Simulation summary

At the the study of a defect (r2SCAN+rVV10, against HSE06's band edges) level, a C interstitial in Pb₂SbI (No. 166) shows a defect formation energy at mid-gap under the most favorable growth conditions of 3.37 eV and an interstitial E_f at E_F = E_g/2 (elemental chemical potential) of 3.37 eV.

At the r2SCAN+rVV10 level, the (110) surface plane of InAu₂Yb (No. 225) shows a γ_surf of 1.1 J/m2.

At the r²SCAN level, the (011) surface plane of In₈IrP₇F₄₈ (No. 2) shows a γ_surf of 0.1 J/m2.

At the r²SCAN level, a neutral O monovacancy in Ti₃Mg₂O₈ (No. 186) (O-rich regime) shows a formation energy E_f of 5.4 eV.

At the r²SCAN level, GaTi₃O (No. 63) shows an elongation of the Wulff polyhedron of 1.13, a flatness of the equilibrium crystal shape of 1.02, a fractional area of the dominant set of symmetry-equivalent faces on the Wulff polyhedron of 41 %, a Wulff-averaged surface energy of 1.918 J/m2, a nanoparticle formation energy (size 5 nm) of -1.249 eV per atom and an equilibrium crystal shape (ECS) sphericity Ψ of 0.93.

At the r²SCAN level, Fe3ZnB2 (C2/m) shows a V/N of 10 Å³/atom.

According to an optimally tuned hybrid (PBE-based), WMg₃O₆ (No. 14) has a short-range HFX fraction α_SR (tuned) of 26.3 % and a WF spread Ω for the orbital used to tune the hybrid of 1.07 Å².

According to r²SCAN, the (001) surface plane of In₃AgAs₂Te₂ (No. 115) has a γ_surf of 0.2 J/m2.

According to r²SCAN, PZT 40/60 (No. 25) has an ε_∞ (r2SCAN) of 5.81.

At the HSE level, cesium tetraperoxotungstate (No. 14) shows a theoretical E_gap of 4.2 eV.

At the r²SCAN level, a neutral Fe monovacancy in Ir₅FeSc₂B₂ (No. 127) shows a vacancy-induced change in total magnetic moment of -5.68 μB.

At the r²SCAN level, Er2GeS (R-3m) shows a formation enthalpy of -1.7 eV per atom.

According to GGA-PBEsol, Ta₈Ti (No. 139) has a density of 15.77 g/cc, a formation energy with respect to competing phases of 23 meV/atom and a DOS(E_F) of 1.50 per eV per atom.

According to r2SCAN+rVV10, the (210) surface plane of AgTlTe (No. 62) (remark: perhaps lowered by a distortion) has a γ_surf of 0.4 J/m2.

According to r²SCAN, Sn₃AgSr₃ (No. 12) has a density of 5.44 g/cc, a formation energy with respect to competing phases of 3 meV/atom, a cohesive energy per atom of 3.28 eV per atom and a DOS(E_F) of 0.26 per eV per atom.

According to r2SCAN+rVV10, SnPd₃La₄ (No. 25) has a V/N of 27 Å³/atom.

According to r²SCAN, the (310) surface plane of Al₁₄Mg₃O₂₄ (No. 8) has a γ_surf of 1.6 J/m2.

At the optB86b-vdW level, NbTiS₄ (No. 12) shows an interlayer slip barrier per unit area of 3.70 meV Å⁻² and an interlayer slip barrier (harder-to-shear interface if there are two) of 3.70 meV Å⁻².

At the r²SCAN level, chalcopyrite copper aluminum diselenide (remark: no self-trapped carrier was found) shows a self-trapping energy for holes of 0.00 eV.

According to derived from r2SCAN, and from the RPA on the lowest face (on RPBE's orbitals, with r2SCAN's relaxation), B20 AlPt has a shear modulus × atomic spacing / surface energy (RPA) of 11.3.

According to r²SCAN, the (001) surface plane of MnMgGe (No. 129) (remark: on (001), N next to Mg, H to Ge) has an energy barrier for NH₃ dissociation from the molecularly adsorbed state (r²SCAN) of 1.35 eV, a r2SCAN NH₃(g) dissociative chemisorption barrier of 0.32 eV, an E_FS(NH₃ dissociation, adjacent fragments, r²SCAN) of 0.24 eV and an energy of the NH₃ dissociation transition state with the r2SCAN functional of 0.324 eV.

According to r²SCAN, YAsTe (No. 62) (NM calculation) has a density of 6.34 g/cc and a cohesive energy per atom of 4.45 eV per atom.

At the r2SCAN+rVV10 level, a Cd self-interstitial in CdHg₂Te₂S (No. 36) shows a change in total cell magnetisation on addition of one cadmium atom of 0.00 μB.

At the r2SCAN+rVV10 level, the (001) surface plane of Al₈In₃MnSb₁₂ (No. 1) shows a γ_surf of 0.8 J/m2.

At the r²SCAN level, bcc magnesium shows a V/N of 23 Å³/atom. As measured, Mg (P63/mmc) has a volume of 23.79 Å³/atom (diffraction).

According to r²SCAN, the (001) surface plane of Pd₃Sr₂As₃ (No. 63) has a γ_surf of 0.0 J/m2.

At the an optimally tuned hybrid (PBE-based, with a spin-orbit correction) level, Cu2TiSe3 (C2/m) shows a theoretical E_g,dir − E_g,fund (OT hybrid functional) of 0.16 eV.

According to r²SCAN, BeNb₂Si (No. 11) has a formation enthalpy of -0.5 eV per atom.

According to vdW-DF3-opt2, the (021) surface of TaTe5 (Cmcm) has an electron work function of 4.6 eV.

According to r²SCAN, the (001) surface plane of GaSrP (No. 62) has an electron work function of 3.6 eV.

According to r2SCAN+rVV10, the (100) surface of rock-salt CrN (Fm-3m) (remark: the crystal distorts in a learned potential) has an E_vac − E_CBM (semilocal DFT) of 3.64 eV and an ionisation potential from a semi-local functional of 3.92 eV.

At the the study of a defect (r2SCAN, against HSE06's band edges, with one trapped carrier's self-interaction removed) level, a Na interstitial in baddeleyite-type hafnia shows a defect formation energy at mid-gap under the most favorable growth conditions of 1.11 eV and an interstitial E_f at E_F = E_g/2 (elemental chemical potential) of 1.11 eV.